Simulation summary

We ran a hydrogen-like model (on r2SCAN's band mass) on phosphorus at an interstitial site in YSc2N3 [P-3m1] (remark: a hydrogen-like estimate) and found that its HSE06 donor ionization energy is 0.00 eV and its HSE06-calculated depth ΔE of the deepest defect level from the closer of E_c and E_v is 0.03 eV. When Ca2Co3O8(111) [C2/m] is calculated with r²SCAN, the surface formation energy is 1.12 J/m^2. When α-tantalum hemicarbide(0001) [P-3m1] (slab: large) is calculated with RPBE, the RPBE adsorption energy of H is -1.11 eV. We ran r²SCAN on the (331) surface of TaNbTc2 [Fm-3m] and found that its work function φ is 4.17 eV. When the (010) surface of Mg8Hg3MoS12 [P1] is calculated with r²SCAN (remark: may be polar), the surface formation energy is 0.48 J/m^2. We ran r²SCAN on MnRh [Pm-3m] and found that its E_form is -0.42 eV atom⁻¹. When the (312) facet of Ni2B (dinickel boride) [I4/mcm] (ISPIN = 1) is calculated with GGA-PBEsol, the work function φ is 5.18 eV. We ran r²SCAN on Ca2Cu2HfS5 [C2/m] and found that its E_form is -1.58 eV atom⁻¹. We ran r²SCAN on GdNiGe [Pnma] and found that its mass per unit volume is 8.87 g cm⁻³, its formation energy with respect to competing phases is -24 meV/atom, its crystal binding energy relative to isolated atoms is 4.95 eV atom⁻¹ and its density of states at the Fermi level is 0.64 per eV per atom. We ran RPBE on HfBeSi(11-20) [P63/mmc] and found that its RPBE adsorption energy of O is -2.53 eV. When Ti2AlB2 [P-6m2] is calculated with r²SCAN, the net magnetization is 0.00 μB per atom. We ran r²SCAN on Rh7Sn [Fm-3m] and found that its mass per unit volume is 12.11 g cm⁻³, its formation energy with respect to competing phases is 8 meV/atom, its crystal binding energy relative to isolated atoms is 5.30 eV atom⁻¹ and its density of states at the Fermi level is 0.91 per eV per atom. We ran r²SCAN on Sc2NbAlB8 [P6/mmm] and found that its shear elastic modulus is 161 GPa and its elastic modulus is 388 GPa. We ran r²SCAN on Ti11Co4Ga9 [Cmmm] and found that its shear elastic modulus is 68 GPa and its elastic modulus is 175 GPa. When Ti2ON [P4/mmm] is calculated with r²SCAN, the mass per unit volume is 5.46 g cm⁻³, the formation energy with respect to competing phases is 130 meV/atom, the crystal binding energy relative to isolated atoms is 6.49 eV atom⁻¹ and the density of states at the Fermi level is 0.52 per eV per atom. When Ti2V2Co [I4/mmm] is calculated with r²SCAN, the E_form is -0.15 eV atom⁻¹. When SrTbF5 [C2/c] is calculated with the study of doping limits (r2SCAN, against HSE06's band edges), the upper limit of the Fermi level under n-type doping, measured down from the CBM is 0.89 eV and the p-type Fermi level limit above E_v is 0.79 eV. When La4AgO7(111) [C2/m] is calculated with r²SCAN, the IP is 4.71 eV. We ran r2SCANh on Ba4CaSn11O16 [Pm] and found that its E_form is -1.92 eV atom⁻¹. When LaMg4Sn2(221) [P42/mnm] is calculated with RPBE, the RPBE adsorption energy of C is 2.50 eV. When Zr2TcRh [Fm-3m] is calculated with r²SCAN, the B_0 is 183 GPa. When Cs2Y2Sb2Se9 [C2/m] is calculated with r2SCAN+rVV10, the mass per unit volume is 5.18 g cm⁻³, the formation energy with respect to competing phases is 7 meV/atom and the crystal binding energy relative to isolated atoms is 3.88 eV atom⁻¹. When Cu(C5H3O2N2)(N3) [C2/c] is calculated with r2SCAN+rVV10, the net magnetization is 0.00 μB per atom. When the (11-20) surface of LiNbO2 [P63/mmc] (against: water) is calculated with r2SCAN+rVV10, the semilocal ionization energy is 3.37 eV and the electron affinity χ from a semilocal functional is 1.52 eV. We ran r2SCAN+U+rVV10 on AgCuF3 [P21/c] and found that its shear elastic modulus is 18 GPa and its elastic modulus is 52 GPa. When La2ZnFeO6 [C2/m] is calculated with r²SCAN, the maximum local magnetic moment is 3.12 μB, the μ_0M is 0.00 T and the ferromagnetic stabilization energy relative to the lowest competing magnetic order is -2 meV per magnetic atom. When SrYCuTe3 [Cmcm] is calculated with r2SCAN+rVV10, the shear elastic modulus is 13 GPa and the elastic modulus is 35 GPa. We ran r²SCAN on Fe4Pt5(100) [I4/mmm] and found that its work function φ is 4.63 eV. We ran r2SCAN+rVV10 on ordered CdSe0.2S0.8(510) [Cmc21] and found that its IP is 6.15 eV. When TmNiSb [F-43m] is calculated with r2SCAN+rVV10, the mean atomic volume is 20.1 Å³ per atom. Experiment gives it a volume of 20.26 Å³/atom (diffraction). When Co4Pt5(301) [I4/mmm] is calculated with r²SCAN, the work function φ is 5.16 eV. We ran r²SCAN on Hf2TiO6 [Pbcn] and found that its net magnetization is 0.00 μB per atom.